DFT results

SnMo₃Se₃Te₅ (P3m1, #156) was studied in PET-OMat-S (machine-learned potential) (remark: doubtful: it includes the strain energy of another functional's geometry), where its formation energy equals -0.3 eV/atom.
Within evGW@r²SCAN, Rb₄CdAs₂ (R3̄m, #166) is found to have a computed band gap of 1.7 eV.
Within DFT-LDA, MoCo₃ (Pmmn, #59) is found to have a density of states within about 0.2 eV of the Fermi level of 1.057 states/eV per atom, a spin polarisation near the Fermi level of -10.15 % and a largest spin moment on one atom of 0.468 μB.
Within PBEsol+DMFT, FeSnAl (I4mm, #107) (on the lattice of FeGaAl) is found to have a largest lasting moment of a d shell in the paramagnet of 0.537 μB, a largest instantaneous moment of a d shell of 1.639 μB and a mass enhancement of the quasiparticles of 1.998.
Within rVV10, CB₄Cl₆O (R3m, #160) (at 1.5 GPa) is found to have a volume of 19 Å³/atom. In the lab, CB4Cl6O (R3m) at ambient pressure shows a volume of 22.69 Å³/atom (292 K, diffraction).
Within PET-OMat-S (machine-learned potential), Ti₃Nb₃Au₂ (R32, #155) (remark: without LO-TO splitting) is found to have a highest zone-center phonon of 295 cm-1.
SnNi₂AuIn₂ (Cmmm, #65) was studied in TPSS, where its density of states within about 0.2 eV of the Fermi level equals 0.504 states/eV per atom.
Within PET-OMat-S (machine-learned potential), HfPd₄Zn (F4̄3m, #216) is found to have a longitudinal speed of sound in a polycrystal of 4.467 km/s, a transverse speed of sound in a polycrystal of 2.214 km/s and an elastic Debye temperature of 289.5 K.